{"formula": "HfTiS4", "sg": "P-3m1", "case": "-2% biaxial strain in the (0001) plane", "xc": "PET-OMat-S+D3(BJ) (machine-learned potential)", "remark": "without LO-TO splitting", "top zone-centre optical mode [cm^-1]": 372}
{"formula": "As1 In3 N1 P1", "sg": "Imm2, orthorhombic", "xc": "PET-MAD-S 1.6 (machine-learned potential)", "remark": "without LO-TO splitting", "top zone-centre optical mode [cm^-1]": 418}
{"formula": "Al1 In2 N3", "sg": "P-3m1, trigonal", "xc": "LAK", "remark": "without LO-TO splitting", "top zone-centre optical mode [cm^-1]": 632}
{"formula": "In1 La1 Ni2 O6", "sg": "R3, rhombohedral", "xc": "PET-OMat-S (machine-learned potential)", "remark": "without LO-TO splitting", "top zone-centre optical mode [cm^-1]": 536}
{"formula": "ordered Hg₀.₅Zn₀.₅S", "sg": "P6₃mc, hexagonal", "xc": "Stillinger-Weber (force field)", "remark": "without LO-TO splitting", "top zone-centre optical mode [cm^-1]": 450}
{"formula": "Au1 Rb1 Se1", "sg": "Cmcm, orthorhombic", "case": "+4.5% biaxial strain in the (001) plane, other dimensions held", "xc": "DFT-PBEsol", "remark": "without LO-TO splitting", "top zone-centre optical mode [cm^-1]": 233}
{"formula": "Sn2Ge3Si3", "sg": "P3m1", "case": "at 2 GPa", "xc": "DFT-PBEsol", "remark": "without LO-TO splitting", "top zone-centre optical mode [cm^-1]": 417}
{"formula": "ordered Ge₀.₅Si₀.₅C", "sg": "P3m1, trigonal", "case": "+3.6% biaxial strain in the (11-20) plane, other dimensions held", "xc": "DFT-PBEsol", "remark": "without LO-TO splitting", "top zone-centre optical mode [cm^-1]": 715}
{"formula": "indium monoselenide (InSe)", "case": "nanosheet", "xc": "PET-MAD-S 1.6 (machine-learned potential)", "remark": "without LO-TO splitting", "top zone-centre optical mode [cm^-1]": 228}
{"formula": "Co1 Fe3 Ni8", "sg": "Pmmm, orthorhombic", "xc": "EAM (force field)", "remark": "without LO-TO splitting", "top zone-centre optical mode [cm^-1]": 311}
{"formula": "Co1 Na5 O2 S1", "sg": "P4/mmm, tetragonal", "case": "-1% biaxial strain in the (001) plane", "xc": "DFT-PBE", "remark": "without LO-TO splitting", "top zone-centre optical mode [cm^-1]": 726}
{"formula": "ordered AlSb₀.₅As₀.₅", "sg": "Pmn2₁, orthorhombic", "xc": "MACE-MPA-0 (machine-learned potential)", "remark": "without LO-TO splitting", "top zone-centre optical mode [cm^-1]": 319}
{"formula": "ordered W₀.₅Mo₀.₅Te₂", "sg": "P-6m2, hexagonal", "xc": "PET-OMat-S+D3(BJ) (machine-learned potential)", "remark": "without LO-TO splitting", "top zone-centre optical mode [cm^-1]": 288}
{"formula": "N2 V1 Zr1", "sg": "P-6m2, hexagonal", "xc": "PET-OMat-S (machine-learned potential)", "remark": "without LO-TO splitting", "top zone-centre optical mode [cm^-1]": 665}
{"formula": "2H-zinc(II) sulfide", "xc": "PW91", "remark": "without LO-TO splitting", "top zone-centre optical mode [cm^-1]": 339, "experiment": "ZnS (F-43m): highest zone-centre phonon = 277.5 cm⁻¹ (16 K, Raman scattering)"}
{"formula": "ordered Sn₀.₂₅Si₀.₇₅C", "sg": "P-43m, cubic", "case": "-1% biaxial strain in the (111) plane", "xc": "DFT-PBEsol", "remark": "without LO-TO splitting", "top zone-centre optical mode [cm^-1]": 797}
{"formula": "alpha-lead monoxide", "sg": "P4/nmm, tetragonal", "xc": "DFT (LDA)", "remark": "without LO-TO splitting", "top zone-centre optical mode [cm^-1]": 418}
{"formula": "cubic lithium sulphide", "case": "+2.4% biaxial strain in the (110) plane", "xc": "DFT-PBE", "remark": "without LO-TO splitting", "top zone-centre optical mode [cm^-1]": 369, "experiment": "unstrained Li2S (Fm-3m): highest zone-centre phonon = 373 cm⁻¹ (powder, Raman spectroscopy)"}
{"formula": "Cr3 Ga1 O1", "sg": "Pm-3m, cubic", "case": "at 10 GPa", "xc": "vdW-DF-cx", "remark": "without LO-TO splitting", "top zone-centre optical mode [cm^-1]": 550}
{"formula": "Hf1 Pd1 Si1", "sg": "Pnma, orthorhombic", "case": "at 15 GPa", "xc": "r2SCAN+rVV10", "remark": "without LO-TO splitting", "top zone-centre optical mode [cm^-1]": 412}
{"formula": "Ga3 N4 Ti1", "sg": "Pm-3m, cubic", "xc": "SevenNet-0 (machine-learned potential)", "remark": "without LO-TO splitting", "top zone-centre optical mode [cm^-1]": 413}
{"formula": "Ba1 Y2 Zr1", "sg": "P-6m2, hexagonal", "xc": "DFT-PBEsol", "remark": "without LO-TO splitting", "top zone-centre optical mode [cm^-1]": 168}
{"formula": "Cd1 S1 Se1 Zn1", "sg": "Pmm2, orthorhombic", "xc": "DFT-PBE", "remark": "without LO-TO splitting", "top zone-centre optical mode [cm^-1]": 255}
{"formula": "Ba2ZrTe4", "sg": "I4/mmm", "xc": "WC", "remark": "without LO-TO splitting", "top zone-centre optical mode [cm^-1]": 221}
{"formula": "ordered Hf₀.₅Zr₀.₅N", "sg": "P4/nmm, tetragonal", "xc": "MACE-MPA-0 (machine-learned potential)", "remark": "without LO-TO splitting", "top zone-centre optical mode [cm^-1]": 453}
{"formula": "Ge2 Hf1 O8 Zr1", "sg": "Amm2, orthorhombic", "xc": "MACE-MPA-0 (machine-learned potential)", "remark": "without LO-TO splitting", "top zone-centre optical mode [cm^-1]": 776}
{"formula": "Mg4ZnO5", "sg": "I4/mmm", "xc": "rigid-ion Morse (force field)", "remark": "without LO-TO splitting", "top zone-centre optical mode [cm^-1]": 683}
{"formula": "Al2 Ni1 Rh1", "sg": "P4/mmm, tetragonal", "xc": "PW91", "remark": "without LO-TO splitting", "top zone-centre optical mode [cm^-1]": 392}
{"formula": "Al1 Bi2 O6 Sc1", "sg": "P4/mmm, tetragonal", "xc": "MACE-MPA-0 (machine-learned potential)", "remark": "without LO-TO splitting", "top zone-centre optical mode [cm^-1]": 731}
{"formula": "lithium indium oxide (LiInO₂)", "sg": "I4₁/amd, tetragonal", "xc": "DFT-PBEsol", "remark": "without LO-TO splitting", "top zone-centre optical mode [cm^-1]": 544}
{"formula": "Bi2In2Se3Te3", "sg": "Cm", "xc": "PET-OMat-S+D3(BJ) (machine-learned potential)", "remark": "without LO-TO splitting", "top zone-centre optical mode [cm^-1]": 186}
{"formula": "ordered Ge₀.₈₇₅Si₀.₁₂₅", "sg": "Amm2, orthorhombic", "xc": "DFT-PBE", "remark": "without LO-TO splitting", "top zone-centre optical mode [cm^-1]": 367}